Computed values

When the (11-20) face of As2AuCs3K2 (R-3m) (11.9-Å-thick slab) is calculated with PBEsol, the CBM depth below vacuum is 1.80 eV.
When Ag3Cu5Ti (Imm2) is calculated with EAM (force field), the highest Γ-point phonon frequency of the simulation cell is 245.4 cm^-1.
We ran AM05 on a substitutional sulfur impurity at the selenium site (S_Se) (5-fold site) in CuLuSe3Sr (Cmcm) (substitution level 1/18) (remark: doubtful: it includes the strain energy of another functional's geometry) and found that its substitution energy is -0.25 eV.
We ran HSE06 on the (10-10) face of Ga2VZr6 (P-62m) (19.6-Å-thick slab) and found that its calculated bandgap is 0.00 eV.
When Cu2Hf3PdZn3 (P-62m) is calculated with SevenNet-0 (machine-learned potential), the formation energy is -0.31 eV/atom.
When a (110) film of MnCoPtGa (about 8 Å thick, with Ir for the outermost Co) is calculated with PBEsol, the electron work function is 4.96 eV.
We ran TASK on MnS6Ti2 (C2/m) and found that its maximum local spin moment is 3.443 μB.
We ran LDA on Zn substituting for Pd in PdCu5 (Cmmm) (25% Zn) and found that its DOS near E_F (about ±0.4 eV) is 0.296 states/eV per atom.
When Y substituting for Nb in Nb3Au (Pm-3n) (1 in 24) is calculated with PBEsol, the DOS near E_F (about ±0.4 eV) is 1.100 states/eV per atom.
We ran PBEsol on ordered Al0.75In0.25As0.25Sb0.75 (Cm) and found that its bulk elastic modulus is 55 GPa.
When chalcopyrite As2SnZn is calculated with PBEsol, the V/N is 25.1 Å³ per atom. As measured, it has a volume of 25.04 Å³/atom (diffraction).
When a substitutional lead impurity at the tin site (Pb_Sn) in S4Se2Sn2Ta (P-3m1) (substitution level 1/8) is calculated with LDA, the DOS near E_F (about ±0.4 eV) is 0.310 states/eV per atom.